DFT results

We ran PBEsol on LaSrF5 (P4/mmm) and found that its formation energy per atom is -4.01 eV atom⁻¹.

When SnCuS3 (R-3) is calculated with rev-vdW-DF2, the average volume per atom is 21.0 Å³ per atom.

In experiments on TaYSr2O6 (P21/c) at ambient pressure, the band gap is 4.7 eV (powder, diffuse reflectance). When double perovskite TaYSr2O6 (at 8 GPa) is calculated with HSE06, the calculated band-gap energy is 5.56 eV.

When InNbF3 (Pm-3m) is calculated with LDA, the formation energy per atom is -1.85 eV atom⁻¹.

When SnGaPt2 (Fdd2) is calculated with r2SCAN, the Debye temperature ΘD from the average sound velocity is 225.5 K.

We ran TM on PbGeAs2 (I-42d) (remark: doubtful: it relaxed to a cell whose proportions differ from the given one's by over 8%) and found that its average volume per atom is 24.9 Å³ per atom.

When Ga3B4N6As (R3m) is calculated with r2SCAN, the density is 5.200 g cm⁻³, the ⟨dNN⟩ is 1.669 Å, the lattice parameter along the a axis is 2.980 Å, the cell parameter along the c axis is 51.24 Å and the mean radius of the first coordination shell around the gallium site is 1.894 Å.

We ran PET-OMat-S (machine-learned potential) on PbCdKCs (Ama2) and found that its lowest ω_opt(Γ) (< 0 if imaginary) is 26.88 cm^-1.

When Sc2Ir2Zn (Immm) is calculated with PBEsol, the N(E) within ~0.2 eV of EF is 0.532 states/eV per atom.

We ran r2SCAN on Ru4Zr3Ge4 (Immm) and found that its average volume per atom is 16.5 Å³ per atom.

We ran r2SCAN on Zn2Sn3Te5 (R-3m) (at 6 GPa) and found that its lattice parameter along the a axis is 4.162 Å, its cell parameter along the c axis is 51.68 Å, its density is 7.229 g cm⁻³, its ⟨dNN⟩ is 2.939 Å, its shortest bond length from Te to its first coordination sphere is 2.837 Å and its first-shell Te bond distance (max.) is 3.044 Å.

When In2MgSiN4 (I-42m) (+1.6% biaxial strain in the (001) plane) is calculated with r2SCAN, the average volume per atom is 13.1 Å³ per atom.

In the lab, AlAgTe2 (I-42d) shows a volume of 29.31 Å³/atom (diffraction). When AlAgTe2 (Pna21) is calculated with MACE-MPA-0 (machine-learned potential), the average volume per atom is 31.7 Å³ per atom.

In the lab, CrCoGe (P63/mmc) shows a = 4.092, c = 5.145 Å (300 K, diffraction). We ran PBEsol on CrCoGe (P63/mmc) and found that its density is 8.602 g cm⁻³, its ⟨dNN⟩ is 2.390 Å, its lattice parameter along the a axis is 4.046 Å, its cell parameter along the c axis is 4.999 Å and its average Cr-site bond length (14 nearest neighbors) is 2.628 Å.

We ran rev-vdW-DF2 on SnSeTe (P1) and found that its formation energy per atom is -0.20 eV atom⁻¹.

We ran HSE06+D3(BJ) on C12H8AgN5O3 (C2) (at 3 GPa) and found that its calculated minimum direct band gap is 3.025 eV and its orientationally averaged effective hole mass (harmonic average) is 4.006 m_e.

When La3Au3Sb2AsH3 (R3) is calculated with r2SCAN, the effective mass of electrons is 0.66 m_e.

We ran r2SCAN on Ni7Ta (Fm-3m) (+1.5% uniaxial strain along [110]) (remark: doubtful) and found that its average volume per atom is 11.4 Å³ per atom.

We ran PET-OMat-S (machine-learned potential) on Ni5Ti (C2/m) and found that its compression modulus is 191 GPa.

We ran PBEsol on NiO (R-3m) (+1.5% uniaxial strain along [1-100], other dimensions held) and found that its ⟨dNN⟩ is 2.065 Å, its shortest bond length from Ni to its first coordination sphere is 2.065 Å and its first-shell Ni bond distance (max.) is 2.081 Å.

We ran r2SCAN on TaLu2YO7 (Cmcm) and found that its effective mass of electrons is 1.19 m_e.

When Cu2MgCa2 (Immm) is calculated with PBEsol (remark: without LO-TO splitting), the maximum zone-center phonon frequency (no LO-TO splitting) is 223 cm^-1.

We ran EV93 on In3AgIr2Y3 (P-62m) (at 4 GPa) and found that its N(E) within ~0.2 eV of EF is 0.622 states/eV per atom.

When Cd2PtO4 (Cmmm) is calculated with LDA (remark: doubtful: it includes the strain energy of another functional's geometry), the formation energy per atom is -1.09 eV atom⁻¹.